HSE06 run on palmierite-type barium orthovanadate, -1.5% biaxial strain in the (0001) plane, other dimensions held finished: calculated bandgap = 5.53 eV; vs experiment: unstrained Ba3V2O8 (R-3m): band gap 3.8 eV (powder, diffuse reflectance)
PBEsol run on Cr3Si-type Mo3Pt finished: V/N = 15.2 Å^3/atom; vs experiment: volume 15.50 Å³/atom (diffraction)
r2SCAN run on Co-Pd-Sn compound CoPdSn4 in No. 123 finished: calculated density = 8.480 g/cc, average nearest-neighbor distance = 2.700 Å, cell parameter a = 4.433 Å, c lattice constant = 6.378 Å, mean Pd-site bond distance (CN = 8) = 2.778 Å
SG4 run on BaSrB2Se5 in P1 (remark: doubtful) finished: CBM effective mass = 1.24 m0